Computed values

## ordered SnS₁.₅Se₀.₅ (space group Pm, No. 6), +3% biaxial strain in the (100) plane, other dimensions held
PBE+D3 results
computed Eg: 0.8 eV

## Cs₂AgYCl₆ (space group P4/mmm, No. 123)
PBEsol results
computed Eg: 0.4 eV

## CuAu-I ordered In₀.₅Ga₀.₅As (space group P-4m2, No. 115), +1.6% biaxial strain in the (001) plane
HSE06 results
computed Eg: 0.6 eV
experiment: unstrained In0.5Ga0.5As (alloy, F-43m): band gap 0.81 eV

## Ta₄WVC₆ (space group P3m1, No. 156)
PBEsol results
computed Eg: 0.0 eV

## NaLiHgTe₂ (space group P-4m2, No. 115)
PBE0 results
computed Eg: 1.8 eV

## ordered TaS₀.₅Se₁.₅ (space group P3m1, No. 156)
PBE+D3(BJ) results
computed Eg: 0.0 eV

## Ga2AlN3 (space group P3m1)
HSE06@PBE results
computed Eg: 3.4 eV
experiment: Ga2AlN3 (alloy, P63mc): band gap 4.09 eV (film, photoluminescence peak)

## Re₃S₄Cl (space group P-1, No. 2), +3% biaxial strain in the (001) plane, other dimensions held
PBE0@PBE results
computed Eg: 2.8 eV

## Mn₃IrO (space group P-4m2, No. 115)
r2SCAN results
computed Eg: 0.0 eV

## rocksalt BaO, at 1 GPa
GW (G₀W₀@PBE) results
computed Eg: 3.2 eV
experiment: BaO (Fm-3m) at ambient pressure: band gap 3.95 eV

## MgHgB₄C₄ (space group P2/m, No. 10)
PBE results
computed Eg: 0.0 eV

## YSc₂In₂N₅ (space group Imm2, No. 44), +2% biaxial strain in the (001) plane, other dimensions held
HSE06 results
computed Eg: 2.1 eV

## ZrSiO₄ (space group F-43m, No. 216)
PBE0 results
computed Eg: 7.3 eV
experiment: ZrSiO4 (body-centred tetragonal, I41/amd): band gap 6.5 eV (approximate)

## ordered Hf₀.₂₅Zr₀.₇₅Se₂ (space group P-4m2, No. 115), at 1 GPa
r2SCAN results
computed Eg: 0.7 eV

## Li₂NbBiO₆ (space group R-3, No. 148), +1.5% biaxial strain in the (0001) plane
PBE results
computed Eg: 1.2 eV

## Ge
HSEsol results
computed Eg: 0.2 eV